With DFT (PBEsol), we obtain for the $\mathrm{Sb_{Ge}}$ defect in Ti$_{2}$SiGe in P2/m (under +1.5% of biaxial strain in the (001) plane (on the ordered crystal's own axes), 1 in 6) a unit-cell edge length a of 2.866 Å, a cell parameter along the b axis of 3.828 Å, a unit cell dimension c of 5.711 Å, an average nearest-neighbor distance at the 12-coordinate dopant site of 2.887 Å and a volume change per atom of 1.590 %.
With DFT-LDA, we obtain for Cs$_{4}$BiNbBr$_{4}$Cl$_{8}$ in C2/m a calculated energy band gap of 0.51 eV.
Calculations on SrPdPtAs$_{2}$ in P4/nmm with PET-OMat-S (machine-learned potential) yield a V/N of 20.5 Å3/atom.
With r2SCAN meta-GGA, we obtain for the $\mathrm{Ge_{Sn}}^{0}$ defect (site 1 of 4) in Sn$_{4}$Ge$_{7}$Si in P3m1 (36-atom cell, from the pure elements) a ΔE$_{f}$ of -0.08 eV.
With DFT (PBE), we obtain for the (11-20) surface of Ru2N in R-3m (6.9 Å film) an E$_{surf}$ of 1.14 J/m^2.
With HSE06@PBE, we obtain for a (100)-oriented surface of BaTeS$_{2}$ in P$\bar{4}$2$_{1}$m (14.4 Å film) an IP of 5.78 eV.
With rev-vdW-DF2, we obtain for a two-dimensional structure of GeSb$_{2}$Se$_{4}$ in R3m (1 layer) (remark: doubtful) an IP of 5.04 eV.
Calculations on the (11-20) surface of Cd2Mn3Te5 in R3m (6.8 Å film) with DFT (PBEsol) (remark: not the ground state) yield a work function φ of 4.76 eV.
With SevenNet-l3i5 (machine-learned potential), we obtain for the $\mathrm{Cu_{i}}^{0}$ defect in HfPtSe$_{4}$ in P$\bar{3}$m1 (24-atom cell, from the pure elements) (remark: doubtful: it includes the strain energy of another functional's geometry) a ΔE$_{f}$ of 0.34 eV.
Calculations on a (110)-oriented surface of B2 CoGa (10.2 Å film) with DFT (PBE) yield an average distance from each atom to its closest neighbor of 2.465 Å, a z$_{max}$ − z$_{min}$ of the slab's atomic positions of 8.562 Å and a closest atom–atom distance of 2.416 Å.
With r2SCAN meta-GGA, we obtain for a (001)-oriented surface of CrF$_{2}$ in P2$_{1}$/c (4.7 Å film) a work function φ of 4.95 eV.
With HSE06 hybrid DFT, we obtain for a (11$\bar{2}$0)-oriented surface of K$_{4}$BePAs in R3m (11.3 Å film) a CBM depth below vacuum of 1.86 eV.
In experiments on BaPb3 (R-3m), the formation enthalpy is -42 kcal/mol, or -0.455 eV/atom (298 K). With PET-MAD-S 1.6 (machine-learned potential), we obtain for BaPb3 in R-3m an E$_{form}$ of -0.51 eV/atom.
With PET-MAD-S 1.6 (machine-learned potential), we obtain for Tl2ClBr in R-3m a single-crystal elastic constant C44 of 12.67 GPa, a Poisson's ratio (Voigt–Reuss–Hill average) of 0.372, a longitudinal sound speed in the polycrystalline material of 2.086 km s⁻¹, a polycrystalline shear wave velocity of 0.942 km s⁻¹ and a Debye temperature from elastic constants of 96.51 K.
Calculations on a (11$\bar{2}$0)-oriented surface of CdScInO$_{4}$ in R3m (8.7 Å film) with HSE06+D3(BJ) yield a calculated E$_{g}$ (direct) of 2.862 eV.
Calculations on NbWS$_{2}$Te$_{2}$ in P$\bar{6}$m2 with optB88-vdW yield a near-Fermi-level density of states (DOS, window half-width ≈ 0.4 eV) of 0.510 states/eV per atom.
With DFT-LDA, we obtain for TaNbP$_{2}$ in Pc (remark: doubtful: it includes the strain energy of another functional's geometry) an E$_{form}$ of -1.08 eV/atom.
Experiment gives In (I4/mmm) a volume of 25.49 Å³/atom (diffraction). Calculations on In in I4/mmm with MACE-MPA-0 (machine-learned potential) (remark: doubtful) yield a V/N of 27.2 Å3/atom.
Calculations on a sheet of SnGeC2 with SevenNet-0 (machine-learned potential) (remark: doubtful: the cell and its end members may not have kept one structure) yield an enthalpy of mixing from the two-dimensional end members GeC and SnC of the same structure type of 16.44 meV atom⁻¹.
Calculations on Mg$_{4}$SiGe in P4/mmm with DFT (PBE) yield a unit-cell edge length a of 4.517 Å and a unit cell dimension c of 6.381 Å.
Experiment gives ZnSe (F-43m) a volume of 22.76 Å³/atom (diffraction). Calculations on ZnSe with DFT (PBEsol) yield a V/N of 22.4 Å3/atom.
Calculations on the $\mathrm{V_{C}}^{0}$ defect (next to 2 Nb and 3 Ta) in TaNbC$_{2}$ in P$\bar{6}$m2 (48-atom cell, from the pure elements) with r2SCAN meta-GGA yield a ΔE$_{f}$ of 1.56 eV.
Calculations on BaSr2Ca15 in C2/m with r2SCAN+SOC (remark: doubtful: it includes the strain energy of another functional's geometry) yield an enthalpy of mixing ΔH$_{mix}$ from the C2/m end members SrCa$_{5}$ and BaCa$_{5}$ of 0.196 meV atom⁻¹.
Calculations on a (001)-oriented surface of fcc NiH (7.4 Å film) with DFT (PBE) (remark: doubtful) yield a near-Fermi-level density of states (DOS, window half-width ≈ 0.2 eV) of 0.536 states/eV per atom.
Calculations on the $\mathrm{O_{i}}^{0}$ defect in BaTiO$_{3}$ in Pm (under -1% of biaxial strain in the (001) plane, 30-atom cell, from the pure elements) with WC (remark: doubtful: it includes the strain energy of another functional's geometry) yield a ΔE$_{f}$ of 1.71 eV.
When BaSrTi2O6 (alloy, Pm-3m) is measured, the band gap is 3.46 eV (film, optical absorption edge). Calculations on BaSrTi$_{2}$O$_{6}$ in R3m with GLLB-SC yield a calculated energy band gap of 4.40 eV.
Calculations on GaAlO$_{3}$ in Cm with DFT (PBE) yield an E$_{form}$ of -2.39 eV/atom.
Calculations on a (001)-oriented surface of RuNi$_{3}$ in Pmmn (8.6 Å film) with DFT (PBEsol) yield an E$_{surf}$ of 2.82 J/m^2.
Calculations on VTaC$_{2}$ in P4/mmm with DFT (PBEsol) yield a V/N of 10.0 Å3/atom.
Calculations on the $\mathrm{Te_{Se}}^{0}$ defect in Cd$_{2}$SeTe in P$\bar{4}$m2 (32-atom cell) with DFT (PBEsol) yield a mean outward NN displacement Δr around the defect of 0.135 Å and a largest displacement magnitude among host-lattice atoms of 0.135 Å.
With PBEsol+D3, we obtain for a neutral In interstitial in AlInGa2S6 in R3 (30-atom cell, from the pure elements) (remark: doubtful: it includes the strain energy of another functional's geometry) a ΔE$_{f}$ of 1.92 eV.
When bulk Cu2GeS3 (Cc) is measured, the band gap is 1.59 eV (exciton photoluminescence). With B3LYP, we obtain for a (010)-oriented surface of monoclinic Cu$_{2}$GeS$_{3}$ (11.3 Å film) a calculated E$_{g}$ (direct) of 1.611 eV.